DFT results

Calculations on HoLiO12P4 (C2/c) with r²SCAN (remark: 4f levels left out) yield a first-order pressure coefficient of the electronic gap of 57.2 meV/GPa, a calculated ∂Eg/∂(ln V) of -3.45 eV, a calculated dE_g^dir/d ln V of -3.51 eV and a bulk modulus under hydrostatic loading of 60.2 GPa.
With r²SCAN, we obtain for cubic Al6Ca4O16S a first-order pressure coefficient of the electronic gap of 51.4 meV/GPa, a calculated ∂Eg/∂(ln V) of -4.95 eV, a calculated dE_g^dir/d ln V of -4.95 eV and a bulk modulus under hydrostatic loading of 96.4 GPa.
With r²SCAN+U, we obtain for FMnO (R-3m) a first-order pressure coefficient of the electronic gap of -2.7 meV/GPa, a calculated ∂Eg/∂(ln V) of 0.39 eV, a calculated dE_g^dir/d ln V of 0.41 eV, a relative change in magnetic moment per unit volumetric strain, (dM/M)/(dV/V) of 0.24 and a bulk modulus under hydrostatic loading of 146 GPa.
Calculations on AgCo2F8Ga (C2/m) with r²SCAN+U yield a first-order pressure coefficient of the electronic gap of -2.9 meV/GPa, a calculated ∂Eg/∂(ln V) of 0.30 eV, a calculated dE_g^dir/d ln V of 0.02 eV, a relative change in magnetic moment per unit volumetric strain, (dM/M)/(dV/V) of 0.03 and a bulk modulus under hydrostatic loading of 102 GPa.
With r²SCAN+rVV10, we obtain for C18H30CoN8O10 (P-1) a first-order pressure coefficient of the electronic gap of -34.8 meV/GPa, a calculated ∂Eg/∂(ln V) of 0.61 eV, a calculated dE_g^dir/d ln V of 0.57 eV and a bulk modulus under hydrostatic loading of 17.5 GPa.
With r²SCAN+rVV10, we obtain for PtSe2 (R-3m) a first-order pressure coefficient of the electronic gap of -228 meV/GPa, a calculated ∂Eg/∂(ln V) of 7.27 eV, a calculated dE_g^dir/d ln V of 2.98 eV and a bulk modulus under hydrostatic loading of 31.9 GPa.
Calculations on AuInSe2 (P-1) with r²SCAN+rVV10 yield a first-order pressure coefficient of the electronic gap of -95.1 meV/GPa, a calculated ∂Eg/∂(ln V) of 2.59 eV, a calculated dE_g^dir/d ln V of 2.55 eV and a bulk modulus under hydrostatic loading of 27.2 GPa.
With r²SCAN, we obtain for Dy2(SO3)2(SO4)·2H2O (C2/c) (remark: 4f levels left out) a first-order pressure coefficient of the electronic gap of 26.3 meV/GPa, a calculated ∂Eg/∂(ln V) of -1.63 eV, a calculated dE_g^dir/d ln V of -1.78 eV and a bulk modulus under hydrostatic loading of 62.2 GPa.
With r²SCAN, we obtain for C3S2SeY6 (C2/m) a first-order pressure coefficient of the electronic gap of -27.5 meV/GPa, a calculated ∂Eg/∂(ln V) of 2.95 eV, a calculated dE_g^dir/d ln V of 2.57 eV and a bulk modulus under hydrostatic loading of 107 GPa.
With r²SCAN+rVV10, we obtain for C6H12CaO14P2 (P-1) a first-order pressure coefficient of the electronic gap of -95.6 meV/GPa, a calculated ∂Eg/∂(ln V) of 1.71 eV, a calculated dE_g^dir/d ln V of 1.33 eV and a bulk modulus under hydrostatic loading of 17.9 GPa.
With r²SCAN+U, we obtain for K17Fe5O16 (Cm) a first-order pressure coefficient of the electronic gap of 76.1 meV/GPa, a calculated ∂Eg/∂(ln V) of -3.52 eV, a calculated dE_g^dir/d ln V of -3.39 eV, a relative change in magnetic moment per unit volumetric strain, (dM/M)/(dV/V) of 0.06 and a bulk modulus under hydrostatic loading of 46.3 GPa.
With r²SCAN, we obtain for O2Ta (I41/a) a first-order pressure coefficient of the electronic gap of -1.9 meV/GPa, a calculated ∂Eg/∂(ln V) of 0.48 eV, a calculated dE_g^dir/d ln V of 2.02 eV and a bulk modulus under hydrostatic loading of 252 GPa.
Calculations on F6H3O4SSb (P-1) with r²SCAN+rVV10 yield a first-order pressure coefficient of the electronic gap of -29.0 meV/GPa, a calculated ∂Eg/∂(ln V) of 0.44 eV, a calculated dE_g^dir/d ln V of 0.00 eV and a bulk modulus under hydrostatic loading of 15.2 GPa.
Calculations on BiCuF6 (R-3) with r²SCAN yield a first-order pressure coefficient of the electronic gap of 102 meV/GPa, a calculated ∂Eg/∂(ln V) of -1.49 eV, a calculated dE_g^dir/d ln V of -1.55 eV, a relative change in magnetic moment per unit volumetric strain, (dM/M)/(dV/V) of -0.28 and a bulk modulus under hydrostatic loading of 14.6 GPa.
Calculations on As2O8Zn3 (P21/c) with r²SCAN yield a first-order pressure coefficient of the electronic gap of 24.3 meV/GPa, a calculated ∂Eg/∂(ln V) of -2.46 eV, a calculated dE_g^dir/d ln V of -2.89 eV and a bulk modulus under hydrostatic loading of 101 GPa.
With r²SCAN, we obtain for TlYP2S6 (P21) a first-order pressure coefficient of the electronic gap of -194 meV/GPa, a calculated ∂Eg/∂(ln V) of 4.42 eV, a calculated dE_g^dir/d ln V of 3.90 eV and a bulk modulus under hydrostatic loading of 22.7 GPa.
Experimentally, ILiO3 (P63) has a bulk modulus of 33.5 GPa. With r²SCAN, we obtain for alpha-ILiO3 a first-order pressure coefficient of the electronic gap of -75.5 meV/GPa, a calculated ∂Eg/∂(ln V) of 2.57 eV, a calculated dE_g^dir/d ln V of 2.47 eV and a bulk modulus under hydrostatic loading of 34.1 GPa.
Calculations on Rb2S5 (P212121) with r²SCAN+rVV10 yield a first-order pressure coefficient of the electronic gap of -18.4 meV/GPa, a calculated ∂Eg/∂(ln V) of 0.30 eV, a calculated dE_g^dir/d ln V of 0.54 eV and a bulk modulus under hydrostatic loading of 16.1 GPa.
With r²SCAN+U, we obtain for CaCrO8P2 (P-3) a first-order pressure coefficient of the electronic gap of 24.4 meV/GPa, a calculated ∂Eg/∂(ln V) of -1.65 eV, a calculated dE_g^dir/d ln V of -1.73 eV, a relative change in magnetic moment per unit volumetric strain, (dM/M)/(dV/V) of 0.38 and a bulk modulus under hydrostatic loading of 67.7 GPa.
Calculations on Ga5La3NbO14 (C2) with r²SCAN yield a first-order pressure coefficient of the electronic gap of 21.7 meV/GPa, a calculated ∂Eg/∂(ln V) of -2.85 eV, a calculated dE_g^dir/d ln V of -3.65 eV and a bulk modulus under hydrostatic loading of 131 GPa.
Calculations on BiGaO3 (Pcca) with r²SCAN yield a first-order pressure coefficient of the electronic gap of -1.3 meV/GPa, a calculated ∂Eg/∂(ln V) of 0.11 eV, a calculated dE_g^dir/d ln V of -0.55 eV and a bulk modulus under hydrostatic loading of 88.8 GPa.
Calculations on FeO6ScSr3 (R-3c) with r²SCAN+U yield a first-order pressure coefficient of the electronic gap of -12.6 meV/GPa, a calculated ∂Eg/∂(ln V) of 1.47 eV, a calculated dE_g^dir/d ln V of 1.42 eV, a relative change in magnetic moment per unit volumetric strain, (dM/M)/(dV/V) of 0.02 and a bulk modulus under hydrostatic loading of 117 GPa.
Experiment gives Se2V (1T trigonal, P-3m1) a bulk modulus of 46.5 GPa (300 K, high-pressure powder x-ray diffraction). Calculations on Se2V (Fmm2) with r²SCAN+rVV10 yield a first-order pressure coefficient of the electronic gap of -43.9 meV/GPa, a calculated ∂Eg/∂(ln V) of 1.38 eV, a calculated dE_g^dir/d ln V of -0.58 eV, a relative change in magnetic moment per unit volumetric strain, (dM/M)/(dV/V) of 0.42 and a bulk modulus under hydrostatic loading of 31.5 GPa.
With r²SCAN+rVV10, we obtain for 3R-MoSSe a first-order pressure coefficient of the electronic gap of -91.5 meV/GPa, a calculated ∂Eg/∂(ln V) of 3.60 eV, a calculated dE_g^dir/d ln V of -0.79 eV and a bulk modulus under hydrostatic loading of 39.4 GPa.